Computed values

According to DFT (PBEsol), ordered Ga0.5Al0.5P in R3m (pressure: 6 GPa) has a volume per atom of 19 Å³/atom.

According to DFT (PBEsol), the Li-Au-Sn compound Li2AuSn in F-43m (pressure: 1.5 GPa) has a volume per atom of 16 Å³/atom. In the lab, Li2AuSn (F-43m) at ambient pressure shows a volume of 16.68 Å³/atom (diffraction).

According to revTPSS, the indium gold phosphide InAuP2 in P-4m2 has a density of electronic states g(E) within roughly 0.2 eV on either side of the Fermi level of 0.196 states/eV per atom and an average Fermi velocity of 6.272 10⁵ m/s.

According to hybrid DFT (HSE06), a 2D slab of ordered As2Se1.5S1.5 has a computed minimum direct band gap of 3.080 eV.

At the DFT (PBEsol) level, the manganese iron telluride Mn2FeTe3 in R-3c (pressure: 2 GPa) shows a lattice constant a of 6.982 angstrom, a c lattice constant of 15.24 angstrom, a volumetric mass density of 8.491 g/cc, a mean NN distance of 2.588 angstrom, a shortest Te–neighbor distance in the first coordination shell of 2.641 angstrom and a first-shell Te bond distance (max.) of 2.669 angstrom.

At the WC level, the tungsten selenide WSe2 in P4_2/mnm shows an E_form of -0.1 eV/atom. As measured, WSe2 (P63/mmc) has a formation enthalpy of -185.3 kJ/mol (298 K).

According to DFT (PBE), ZrVSi in P4/nmm has a volume per atom of 16 Å³/atom. In experiments on it, the volume is 16.41 Å³/atom (diffraction).

According to hybrid DFT (HSE06), ordered Zr0.5Ti0.5O2 in P-4m2 (pressure: 6 GPa) has a computed minimum direct band gap of 4.070 eV. When Zr0.5Ti0.5O2 (alloy, Pbcn) at ambient pressure is measured, the band gap is 3.65 eV (diffuse reflectance at room temperature).

At the DFT (PBEsol) level, the Mn-Sn compound Mn3Sn in P6_3/mmc ((0001) plane strained biaxially by +0.5%) shows a volume per atom of 13 Å³/atom.

At the PET-OMat-S (machine-learned potential) level, GeSi2N4 in Pm shows a volume per atom of 11 Å³/atom.

At the GLLB-SC level, MgCdTe2 in P-4m2 shows a computed Eg of 2.7 eV.

According to DFT (PBE), Pd6SiGe2 in P3 (+2.4% biaxial strain in the (0001) plane) has a computed Eg of 0.0 eV.